First-principles data

LiSr5V4O15 [R-3m] was studied in PBE+U, where its mean atomic volume equals 12 Å^3/atom.
Within MACE-MPA-0 (machine-learned potential), RuFe2Ni [P4/mmm] (at 10 GPa) is found to have a mean atomic volume of 12 Å^3/atom.
Within PET-OMat-S (machine-learned potential), Co3Mn [P4/mmm] is found to have a mean atomic volume of 11 Å^3/atom.
Within PET-MAD-S 1.6 (machine-learned potential), dinickel germanide [Pnma] ((001) biaxial strain, ε = -0.75%) is found to have a mean atomic volume of 11 Å^3/atom.
Within PET-OMat-S (machine-learned potential), Ge4Ni3Pt [Cmmm] (at 4 GPa) is found to have a mean atomic volume of 14 Å^3/atom.
Within PET-OMat-S (machine-learned potential), Bi2FeO6Ru [R3] ((0001) biaxial strain, ε = -2%) is found to have a mean atomic volume of 13 Å^3/atom.
CuCo4AlSe8 [F-43m] was studied in DFT-PBE, where its mean atomic volume equals 19 Å^3/atom.
diantimony tritelluride [R-3m] (at 4 GPa) was studied in PBE+D3(BJ), where its mean atomic volume equals 29 Å^3/atom. When Sb2Te3 (R-3m) at ambient pressure is measured, the volume is 31.24 Å³/atom (diffraction).